Simulation summary

PET-OMat-S (machine-learned potential) run on Ti₂CoMgO₆ in R3, uniaxially strained by +2.4% along [11̄00] finished: energy relative to the unstrained structure = 3.971 meV/atom, applied uniaxial stress (σ > 0 for tension) = 4.998 GPa
PBE run on perovskite TiHgO₃ in R3̄c finished: hole conductivity effective mass (directional harmonic mean) = 3.744 m₀
PBEsol run on rutile TaO₂ finished: atomic volume = 11.7 Å³ per atom [measured: TaO2 (I41/a): volume 11.31 Å³/atom (diffraction)]
MACE-MPA-0 (machine-learned potential) run on ScLaB₂O₆ in R3̄, uniaxially strained by +0.75% along [112̄0] finished: energy relative to the unstrained structure = 0.303 meV/atom, applied uniaxial stress (σ > 0 for tension) = 1.092 GPa
GW (G₀W₀@PBE) run on Sn₃SiO₈ in R3̄ (remark: doubtful: the k-points may have missed a band edge, or a crossing of bands) finished: computed band-gap energy = 2.44 eV
PBEsol run on GaPO₄ in C222₁, uniaxially strained by +1.6% along [010] finished: first-shell P bond distance (max.) = 1.543 angstrom, average lateral strain = -0.327 %
optB88-vdW run on BaB2ZrO6 in R-3, -2% biaxial strain in the (0001) plane finished: computed band-gap energy = 4.79 eV
PBEsol run on CdCaF₄ in P4/mmm, +1.6% (100) biaxial strain (remark: without LO-TO splitting) finished: highest-frequency Γ mode without LO–TO splitting = 382 cm-1
PBE+D3(BJ) run on trigonal Se in P3₂21, at 4 GPa finished: lowest q = 0 optical phonon frequency ν_opt (minus sign if imaginary) = 139.7 cm-1
HSE06@PBE run on Al₂GaN₃ in Cm, Cm ordering, 39% unlike pairs finished: computed band-gap energy = 4.40 eV [measured: Al2GaN3 (alloy, P63mc): band gap 4.87 eV (film, optical transmittance and reflectance)]
GFN1-xTB (tight binding) run on B₂NP in Amm2 (remark: doubtful) finished: hole conductivity effective mass (directional harmonic mean) = 0.547 m₀
PW91 run on TaHfSr₂O₆ in P4/mmm finished: density of electronic states g(E) within roughly 0.2 eV on either side of the Fermi level = 0.207 states/eV per atom